crystal	symmetry	system	method	remark	volume [Å³ per atom]	observed
CrPdNi2	F222	-	MACE-MPA-0 (machine-learned potential)	-	12.6	-
Fe3In4	C2/m	-	PET-OMat-S (machine-learned potential)	-	19.5	-
Ba3SrNb2O9	P-3m1	+2.4% uniaxial strain along [11-20]	r²SCAN	-	15.8	unstrained Ba3SrNb2O9 (P63/mmc): volume 16.33 Å³/atom (diffraction)
FePd8Cu2	C2/m	+2% biaxial strain in the (001) plane	GGA-PBEsol	-	14.1	-
ZnPd2Ag	Fm-3m	-	LDA	-	14.2	-
MgSnO2	Pmmn	-	r²SCAN	-	14.5	-
manganese(II) sulfide (MnS)	P63mc	-	MACE-MPA-0 (machine-learned potential)	not the ground state	23.0	MnS (F-43m): volume 21.95 Å³/atom (diffraction)
SrCu3O4	Cmmm	-	r²SCAN	-	13.3	-
AgScSe2	P3m1	-	PET-MAD-S 1.6 (machine-learned potential)	-	23.9	-
copper manganite (CuMn2O4)	Fd-3m	spins parallel	LDA	-	9.3	CuMn2O4 (Fd-3m): volume 10.25 Å³/atom (diffraction)
Cs2K2ZnBi2	R-3m	-	PET-OMat-S (machine-learned potential)	-	51.4	-
Pt2AgNiSi4	Pm	+3% biaxial strain in the (001) plane	r²SCAN	-	15.2	-
RbScS2	P63/mmc	-	GGA-PBEsol	-	23.4	RbScS2 (R-3m): volume 23.98 Å³/atom (293 K, diffraction)
MnSnPb	Ima2	-	PET-OMat-S (machine-learned potential)	-	21.5	-
thiourea (CH4N2S)	Pnma	at 6 GPa	HSE06+D3	-	8.4	CH4N2S (Pnma) at ambient pressure: volume 11.27 Å³/atom (diffraction)
YGe2	I41/amd	+2% biaxial strain in the (001) plane	PET-OMat-S (machine-learned potential)	-	22.5	-
PbHgSe2	R-3m	-	r²SCAN	-	26.5	-
Ta2SnO6	C2/c	+1% uniaxial strain along [010]	PET-OMAD-S+D3(BJ) (machine-learned potential)	-	12.6	unstrained Ta2SnO6 (Cc): volume 12.85 Å³/atom (diffraction)
Cu3Co4Ni5	Pmm2	at 20 GPa	r²SCAN	-	10.0	-
Fe9Al8In4	P1	+1.5% biaxial strain in the (100) plane	r²SCAN	-	15.1	-
Sr2Pd3AuBi4	P-4m2	-	HSE	-	26.0	-
ordered Mg0.25Hg0.75S	P-43m	-	HSE	-	25.1	-
Ba3Ni	Cmmm	-	HSE	-	50.7	-
V2Ir3Zn	P4/mmm	at 1.5 GPa	r²SCAN	-	13.7	-
C4H12F4O2Se2Sn2	P-1	at 1 GPa	r2SCAN+D3(BJ)	-	11.1	-
Na2PbHfSe4	P2/m	-	r²SCAN	-	25.4	-
LiInGeSe4	I-4	-	PET-OMat-S (machine-learned potential)	-	27.0	-
PbCd2ZnSe4	Cm	-	PET-OMat-S (machine-learned potential)	-	30.5	-
In2Al3P4Sb	Imm2	-	WC	-	23.9	-
SrLuF5	C2/c	-	GGA-PBEsol	-	13.1	-
ZrSnS2Se2	Cm	+1.5% biaxial strain in the (010) plane	PET-MAD-S 1.6 (machine-learned potential)	-	26.0	-
ZrS2Br2	C2/m	-	r2SCAN+D3(BJ)	-	26.3	-